DFT results

The (100) surface plane of Na3SnCl7 [Cm, #8] (different surface termination) was studied in r2SCAN+rVV10, where its surface energy equals 0.17 J/m2.
In4Te2S [P2/m, #10] was studied in r2SCAN+rVV10, where its energy of formation equals -0.42 eV/atom.
Within r2SCAN+rVV10, Sc2AsTe [P63/mmc] is found to have a bulk modulus of 83 GPa.
Co2OsGe4 [I41/a, #88] (temperature: 300) was studied in Boltzmann equation in PET-MAD, on a structure that the potential relaxed and DFT didn't, where its mean lattice thermal conductivity at 300 K by the Boltzmann equation in a learned potential equals 2.33 W/(m K), its lattice thermal conductivity in its best direction at 300 K by the Boltzmann equation in a learned potential equals 2.41 W/(m K), its lattice thermal conductivity in its worst direction at 300 K by the Boltzmann equation in a learned potential equals 2.17 W/(m K), its ratio of the best direction's lattice thermal conductivity to the worst's at 300 K by the Boltzmann equation in a learned potential equals 1.11, its mean lattice thermal conductivity with one isotope of each element at 300 K by the Boltzmann equation in a learned potential equals 2.36 W/(m K) and its mean width of the phonons, as a share of their frequency, at 300 K by the Boltzmann equation in a learned potential equals 2.50 %.
Ni3GaGe2 [P6/mmm, #191] (spin-orbit: if heavy) was studied in phonons alone in r2SCAN, at 300 K, where its phonon-limited resistivity at 300 K in r2SCAN, with any correction for spin-orbit coupling equals 12.13 μΩ cm and its mean free path of electrons at 300 K in r2SCAN, with any correction for spin-orbit coupling equals 12.1 nm.
Hf2Zr6Ta2O21 [Ima2] was studied in r2SCAN, where its volume equals 10.9 Å³/atom.
ScSbTe [P4/nmm] was studied in r2SCAN, where its bulk modulus equals 68 GPa.
Within r2SCAN, Hf5MoAl2 [R-3m, #166] is found to have a density of 11.11 g/cm³, an energy above competing phases of 141 meV/atom, a cohesive energy of 5.73 eV/atom and a states at Fermi level of 0.75 per eV per atom.
Within r2SCAN, TaV2C3 [P-3m1, #164] is found to have a volume of 9.7 Å³/atom.
Within r2SCAN+rVV10, the (121) surface plane of perovskite barium hafnium sulfide is found to have a surface energy of 0.84 J/m2.
BiSn2O6 [P42/mnm, #136] was studied in r2SCAN+rVV10, where its plasma frequency along a equals 2.57 eV, its plasma frequency along b equals 2.57 eV, its plasma frequency along c equals 1.11 eV and its highest plasma frequency of any direction equals 2.57 eV.
Within r2SCAN, the (0001) surface plane of TlLa2I2 [R-3m, #166] is found to have a surface energy of 0.02 J/m2.
Within r2SCAN, the (110) surface plane of AgZnAuSiTe4 [I-4, #82] is found to have a surface energy of 0.35 J/m2.
TaRh2GaGe4 [P-4n2, #118] was studied in PBEsol, where its bulk modulus equals 153 GPa.
Within a thermal average over PBEsol's bands (fitted to HSE06's, with spin-orbit coupling), chalcopyrite copper gallium sulfide [I-42d, #122] (carriers: both) is found to have a holes' conductivity mass on HSE06's bands of 0.883 mₑ.
Within r2SCAN+rVV10, Li3Y4MgSn4Bi4 [P-4m2, #115] is found to have a ratio of the second-greatest to the greatest of the three principal plasma energies of 1, a share of sunlight that a flat surface absorbs of 51 %, a transmittance of daylight through a film 10 nm thick of 37 %, a plasmonic quality −ε1/ε2 at 1550 nm of 1.01, a reflectance at 1550 nm of 70 % and a contrast of the reflectance between polarisations at 1550 nm of 41 points.
Within optB86b-vdW, Pd2Pt [C2/m, #12] is found to have a net moment of 0.00 μB/atom.
Within r2SCAN, AuGe5Te4 [R-3m, #166] is found to have a resistivity times mean free path of 18.1 10⁻¹⁶ Ω m², a resistivity times mean free path, along the best axis of 16.4 10⁻¹⁶ Ω m², a resistivity times mean free path, along the worst axis of 19.0 10⁻¹⁶ Ω m² and a spin polarisation of the current, negative for the minority spin of 0.00 %.
Within r2SCAN+D4, YCI [C2/m] (orbitals: C I Y) is found to have a share of C s in the states at a free layer's Fermi level of 0.00 %, a share of C p in the states at a free layer's Fermi level of 30 %, a share of I s in the states at a free layer's Fermi level of 0.00 %, a share of I p in the states at a free layer's Fermi level of 7 %, a share of Y s in the states at a free layer's Fermi level of 0.00 % and a share of Y d in the states at a free layer's Fermi level of 60 %.
Within a learned potential, quasi-harmonic to first order, on a structure that the potential relaxed and DFT didn't, Ca9Sn3Si4O16I8 [P1, #1] is found to have a mean linear thermal expansion at 300 K by a learned potential of 17.5 10⁻⁶/K, a mean linear thermal expansion from 300 to 1000 K by a learned potential of 18.3 10⁻⁶/K, a mean Grüneisen parameter at 300 K by a learned potential of 1.12 and a thermal pressure coefficient at 300 K by a learned potential of 1.75 MPa/K.
CoTiTa2O8 [Cmmm, #65] was studied in HSE06, on the structure from r2SCAN+U, of the electrons alone, at long wavelengths, where its refractive index equals 2.275 and its birefringence equals 0.310.
Within r2SCAN+rVV10, rhombohedral antimony selenide is found to have a shear modulus of 22 GPa and a Young's modulus of 55 GPa.
In7SnO12 [R-3, #148] was studied in r2SCAN, where its volume equals 13.3 Å³/atom.
vanadium dioxyfluoride [Cc, #9] was studied in r2SCAN, where its bulk modulus equals 30 GPa.
SbSiSe3 [R-3, #148] (gap: HSE06, wavelength: 365, period: 100, width: 30, height: 150) was studied in r2SCAN+rVV10 with the gap of HSE06, with independent particles, where its film's refractive index n at 365 nm equals 3.98 and its film's extinction coefficient k at 365 nm equals 2.28.
Within r2SCANh, LiBiO2 [C2/c] is found to have a volume of 15.2 Å³/atom. In experiments on LiBiO2 (Ibam), the volume is 14.51 Å³/atom (diffraction).
Within Boltzmann equation in PET-OMat, on a structure that the potential relaxed and DFT didn't, Mg4VO5 [R-3m, #166] (temperature: 300) (remark: without scattering by spins) is found to have a mean lattice thermal conductivity at 300 K by the Boltzmann equation in a learned potential of 19.63 W/(m K) and a mean lattice thermal conductivity with one isotope of each element at 300 K by the Boltzmann equation in a learned potential of 21.20 W/(m K).
AgFeGe2O6 [C2/c, #15] (temperature: 300) was studied in Boltzmann equation in the hybrid HSE06, where its mean width of the phonons, as a share of their frequency, at 300 K by the Boltzmann equation in HSE06 equals 3.42 % and its share of the lattice thermal conductivity that is tunnelling between modes at 300 K by the Boltzmann equation in HSE06 equals 23.37 %.
Within r2SCAN+U, V2Mo3O14 [Pna21, #33] is found to have an electronic permittivity of 5.24, a lowest optical vibration of 31 cm⁻¹, a highest vibration at Γ, with the longitudinal shift of 1035 cm⁻¹, a largest principal refractive index of 2.32 and a largest principal Born charge of Mo of 8.72 e.
Within r2SCAN, Bi4Ta6Nb14O13 [P4/mmm, #123] is found to have a net moment of 0.00 μB/atom.
Within r2SCAN, the (111) surface of Li2O [Fm-3m] is found to have an ionization energy of 4.11 eV.
LuS2 [Immm, #71] was studied in r2SCAN, where its density equals 6.21 g/cm³ and its cohesive energy equals 5.28 eV/atom.